DFT results

Mn3Co2Ni [P4/mmm], +1.6% biaxial strain parallel to (001) / DFT (PBE) / density of states within about 0.2 eV of the Fermi energy 0.794 states/eV per atom / degree of spin polarisation around EF 61.33 % / highest spin magnetic moment among all atomic sites 3.290 μ_B / energy difference ΔE with respect to the unstrained lattice 5.013 meV atom⁻¹ / ⟨σ∥⟩ (tension positive) 4.265 GPa
WMo [Cmmm], -3.6% (001) biaxial strain, out-of-plane dimension fixed / RPBE / density of states within about 0.2 eV of the Fermi energy 0.545 states/eV per atom / energy difference ΔE with respect to the unstrained lattice 91.15 meV atom⁻¹ / ⟨σ∥⟩ (tension positive) -27.12 GPa
SrCa6Sn [P4/mmm] / SCAN (remark: doubtful: the k-mesh, or the interpolation on it, may be too coarse) / density of states within about 0.2 eV of the Fermi energy 0.757 states/eV per atom
Re2S3Te [P3m1] / DFT-LDA / density of states within about 0.2 eV of the Fermi energy 0.822 states/eV per atom / highest spin magnetic moment among all atomic sites 0.000 μ_B
GaB3As2Sb2 [P3m1] / DFT (PBEsol) / density of states within about 0.2 eV of the Fermi energy 0.057 states/eV per atom
MoSnS2Se2 [P3m1] / r2SCAN meta-GGA (remark: doubtful) / density of states within about 0.2 eV of the Fermi energy 0.226 states/eV per atom
CuCoPtNi [Pmmm] / WC / density of states within about 0.2 eV of the Fermi energy 1.346 states/eV per atom / mean Fermi velocity ⟨vF⟩ 2.334 10⁵ m/s / degree of spin polarisation around EF -63.74 % / highest spin magnetic moment among all atomic sites 1.799 μ_B
ZnAl2 [P-3m1], -3% biaxial strain parallel to (0001) / r2SCAN meta-GGA / density of states within about 0.2 eV of the Fermi energy 0.334 states/eV per atom / mean Fermi velocity ⟨vF⟩ 12.89 10⁵ m/s / energy difference ΔE with respect to the unstrained lattice 20.90 meV atom⁻¹ / ⟨σ∥⟩ (tension positive) -6.555 GPa
ZrMoS4 [P-6m2] / r2SCAN+D3(BJ) (remark: doubtful) / density of states within about 0.2 eV of the Fermi energy 0.146 states/eV per atom
Se [Pbam] / r2SCAN+D4 / density of states within about 0.2 eV of the Fermi energy 0.453 states/eV per atom / mean Fermi velocity ⟨vF⟩ 9.244 10⁵ m/s / relative energy vs. the P3221 polymorph 152.4 meV atom⁻¹
InNbS2Se2 [Pm] / rev-vdW-DF2 / density of states within about 0.2 eV of the Fermi energy 0.207 states/eV per atom
L10-ordered iron platinum, +1% (001) biaxial strain, out-of-plane dimension fixed / PW91 / density of states within about 0.2 eV of the Fermi energy 0.630 states/eV per atom / mean Fermi velocity ⟨vF⟩ 5.241 10⁵ m/s / degree of spin polarisation around EF -33.91 % / highest spin magnetic moment among all atomic sites 2.889 μ_B; vs measured: FePt (P4/mmm): ordered moment = 2.8 μB (for Fe, by neutron diffraction, on a bulk sample)
Ba2Ag2CSe [P-6m2] / DFT (PBE) (remark: doubtful) / density of states within about 0.2 eV of the Fermi energy 0.105 states/eV per atom
CoNi3Si4 [Pm] / DFT (PBEsol) / density of states within about 0.2 eV of the Fermi energy 0.293 states/eV per atom
Ta4WC5 [I4/m] / r2SCAN meta-GGA / density of states within about 0.2 eV of the Fermi energy 0.331 states/eV per atom
Li2RhGa [F-43m] / rev-vdW-DF2 / density of states within about 0.2 eV of the Fermi energy 0.337 states/eV per atom / mean Fermi velocity ⟨vF⟩ 7.660 10⁵ m/s
Tl [Im-3m] / DFT (PBE) (remark: doubtful) / density of states within about 0.2 eV of the Fermi energy 0.481 states/eV per atom
A15 Mo3Ga [Pm-3n] / DFT-LDA / density of states within about 0.2 eV of the Fermi energy 0.459 states/eV per atom
HfZrNi2Si4 [Pm], +1.5% biaxial strain parallel to (001) / RPBE / density of states within about 0.2 eV of the Fermi energy 0.303 states/eV per atom
B2 PtZr / r2SCAN+rVV10 / density of states within about 0.2 eV of the Fermi energy 0.957 states/eV per atom / mean Fermi velocity ⟨vF⟩ 5.622 10⁵ m/s
CoO (cobaltous oxide) [P42/mmc] / PW91 / density of states within about 0.2 eV of the Fermi energy 1.183 states/eV per atom / mean Fermi velocity ⟨vF⟩ 1.509 10⁵ m/s / degree of spin polarisation around EF -65.39 % / highest spin magnetic moment among all atomic sites 0.377 μ_B; vs measured: CoO (Fm-3m): ordered moment = 3.864 μB (for Co, 100 K, neutron powder diffraction)
TiTaRu2 [Fm-3m] / DFT (PBE) (remark: doubtful) / density of states within about 0.2 eV of the Fermi energy 0.854 states/eV per atom
CuAlO2 (copper aluminum dioxide) [P3m1] / PBE+U+D3(BJ) (remark: doubtful) / density of states within about 0.2 eV of the Fermi energy 0.121 states/eV per atom
Hf3AuZn2 [P-3m1], uniaxial [0001] strain of +3% / DFT (PBE) / density of states within about 0.2 eV of the Fermi energy 0.880 states/eV per atom